Computed values

orthorhombic O4 Si1 Sn1 in Ima2 by HSE06@PBE → calculated lowest direct band-gap energy E$_{dir}$ 4.158 eV
monoclinic Ge3 Pb1 Te4 in Pm by r2SCAN → calculated lowest direct band-gap energy E$_{dir}$ 0.761 eV
trigonal Al1 Ga5 Sb6 in P3m1 by TASK → calculated lowest direct band-gap energy E$_{dir}$ 0.894 eV
cubic Ge1 Ti1 in F-43m by PBEsol → calculated lowest direct band-gap energy E$_{dir}$ 0.148 eV
cubic Cd1 Mg3 Te4 in P-43m by PBEsol → calculated lowest direct band-gap energy E$_{dir}$ 1.831 eV [experiment: Cd1 Mg3 Te4 (alloy, F-43m): band gap = 2.8 eV (film)]
monoclinic Lu1 O8 Ta2 Y1 in C2, +2.4% biaxial strain parallel to (001), zero out-of-plane strain by HSE06@PBE → calculated lowest direct band-gap energy E$_{dir}$ 6.228 eV
PbBrI in P3m1, +0.8% biaxial strain in the (0001) plane by r²SCANh → calculated lowest direct band-gap energy E$_{dir}$ 3.275 eV
fluorite CdF2 in Fm-3m by PBEsol → calculated lowest direct band-gap energy E$_{dir}$ 3.357 eV [experiment: smallest direct gap = 8.4 eV]
tetragonal Pd1 S1 in P4$_2$/mmc, lattice parameters set to PtS values by HSE06 → calculated lowest direct band-gap energy E$_{dir}$ 1.086 eV [experiment: unstrained Pd1 S1 (P42/m): band gap = 1.6 eV]
α-PbO by HSE06 → calculated lowest direct band-gap energy E$_{dir}$ 3.272 eV [experiment: smallest direct gap = 2.84 eV (300 K, optical absorption)]
trigonal Ge2 Sc2 Se5 in P-3m1 by r²SCAN+rVV10 → calculated lowest direct band-gap energy E$_{dir}$ 0.958 eV
ZrSi3O8 in P3m1 by PBE+U → calculated lowest direct band-gap energy E$_{dir}$ 4.777 eV